Calculated properties

When ZnHgSeTe (space group Pmm2) is calculated with Stillinger-Weber (force field), the mean atomic volume is 28.0 Å3/atom.
When AsS (P21/c) is measured, the formation enthalpy is -34.5 kJ/mol (at 298 K, by fluorine bomb calorimetry). We ran r2SCAN+D3(BJ) on AsS (space group P-3m1, No. 164) and found that its formation energy per atom is -0.10 eV/atom.
We ran PBEsol+DMFT on Au6CrHf (space group P4/mmm, No. 123) (remark: not the ground state) and found that its largest long-lived d-shell local moment in the paramagnetic state is 4.556 Bohr magnetons and its largest instantaneous d-shell magnetic moment is 4.607 Bohr magnetons.
We ran PET-OMat-S (machine-learned potential) on L12 Ni3Pt (space group Pm-3m, No. 221) (+1.5% uniaxial strain parallel to [110]) and found that its mean atomic volume is 12.2 Å3/atom.
We ran OFR2 on Cu2PdCo2 (space group C2/m, No. 12) (++− spin pattern) and found that its net magnetic moment μ is 0.30 μB per atom.
When VTaCuO6 (space group P-1, No. 2) (P-1-ordered, unlike-pair fraction 33%) is calculated with r2SCAN (remark: not the ground state), the net magnetic moment μ is 0.11 μB per atom.
When PbCu2SeS2 (space group Cc, No. 9) is calculated with PBEsol, the incompressibility is 67 GPa.
We ran HSE06 on Bi4ZnMgSe8 (space group R3m, No. 160) and found that its calculated electronic band gap is 0.91 eV.
When PdSrPO6 (space group P312, No. 149) is calculated with r2SCAN+rVV10, the mean atomic volume is 12.3 Å3/atom.
We ran MS1 on K3BiAs6Se12 (space group P-3) (remark: doubtful) and found that its harmonic average of the effective mass of holes over crystal directions is 1.356 m_0.
We ran PBEsol on Hf4MgN5 (space group I4/m, No. 87) and found that its N(E) within ~0.2 eV of E_F is 0.207 states/eV per atom.
We ran MACE-MPA-0 (machine-learned potential) on NiPt4Fe5 (space group Pmmm, No. 47) (+3.6% equibiaxial strain in (001)) and found that its mean atomic volume is 14.3 Å3/atom.
We ran r2SCAN on NiGaSe2 (space group P-4m2) (at 3 GPa) and found that its volumetric change is -3.607 %.
We ran PET-OMAD-S (machine-learned potential) on Zn5Hg3S6Te2 (space group P3m1, No. 156) (remark: without LO-TO splitting) and found that its highest phonon wavenumber at q = 0 (without LO–TO splitting) is 327 cm⁻¹.
When In2GaAl2N5 (space group I-4m2) is calculated with PBEsol, the harmonic average of the effective mass of holes over crystal directions is 0.370 m_0.
When SnCoPtMn (space group F-43m, No. 216) is calculated with MACE-MPA-0 (machine-learned potential) (remark: doubtful: the cell is unstable against strain in DFT), the elastic tensor component C11 is 165.1 GPa, the elastic tensor component C12 is 176.4 GPa and the elastic tensor component C44 is 87.29 GPa.